Crystal	Symmetry	Functional	Volume [Å³/atom]	experiment
C14 Laves phase NbFe2	P63/mmc	LAK	14.7	-
phenakite-type lithium tetrafluoroberyllate	-	r2SCANh	10.6	volume 10.82 Å³/atom (diffraction)
C40 NbSi2	P6222	RPBE	14.9	volume 14.60 Å³/atom (diffraction)
hexagonal nickel monosulfide	-	vdW-DF-cx	12.9	volume 13.71 Å³/atom (300 K, diffraction)
LiGdF4	I41/a	revPBE+D3	12.7	-
Rb₃Nb₂AsSe₁₁	#9	revTPSS	30.4	volume 29.12 Å³/atom (diffraction)
niobium mononitride	#225	r2SCAN meta-GGA	10.7	volume 10.47 Å³/atom (diffraction)
C16 Zr₂Ni	#140	PBE0	18.2	volume 18.47 Å³/atom (diffraction)
thallium arsenic selenide	#160	DFT (PBE)	31.4	volume 28.50 Å³/atom (diffraction)
Ba2TiO4	P21/c	PBE+D3	17.7	volume 17.61 Å³/atom (diffraction)
thenardite-type cadmium orthosilicate	-	vdW-DF3-opt2	12.6	-
Sr2CuO2Br2	I4/mmm	r2SCAN0	20.1	volume 19.50 Å³/atom (diffraction)
scandium aluminate perovskite	-	r2SCAN0	9.1	volume 9.30 Å³/atom (283 K, diffraction)
zincblende beryllium telluride	-	SCAN	22.5	-
GdIr₂	#227	vdW-DF3-opt2	18.0	volume 17.93 Å³/atom (diffraction)
Pd₃Pb	#221	r2SCAN+rVV10	16.6	volume 16.16 Å³/atom (diffraction)
A15 Nb₃Ir	-	optB88-vdW	17.2	volume 16.89 Å³/atom (diffraction)
nickel	-	vdW-DF2	11.8	volume 10.94 Å³/atom (293 K, diffraction)
tungsten tetrachloride	#12	PET-OMATPES (a learned potential that was trained on r2SCAN), at its own relaxed structure and not DFT's	24.4	-
chalcopyrite zinc tin arsenide	-	PBE+D3	25.2	volume 25.04 Å³/atom (diffraction)
Hf₃Si₂	#127	optB88-vdW	18.1	-
D023 hafnium trialuminide	#139	vdW-DF3-opt2	17.0	-
TlBiS2	R-3m	DFT (PBE)	27.9	volume 26.59 Å³/atom (295 K, diffraction)
CsCl-type ruthenium aluminide	-	BEEF-vdW	13.6	volume 13.39 Å³/atom (diffraction)
Pb₇Bi₄Se₁₃	#12	r2SCANh	29.7	volume 28.80 Å³/atom (300 K, diffraction)
thallous oxide	#166	revTPSS	22.5	volume 22.51 Å³/atom (diffraction)
α-chromium(III) oxide	-	rVV10	9.9	volume 9.66 Å³/atom (diffraction)
δ-TiH2	Fm-3m	r2SCAN0	7.0	volume 7.25 Å³/atom (diffraction)
Re2C	P63/mmc	r2SCAN+rVV10	11.4	-
Pd2Si	P-62m	MS2	13.9	volume 13.94 Å³/atom (diffraction)
α-lithium nitride	-	r2SCAN meta-GGA	10.9	volume 11.36 Å³/atom (diffraction)
molybdenum oxydichloride	#12	r2SCANh	20.2	-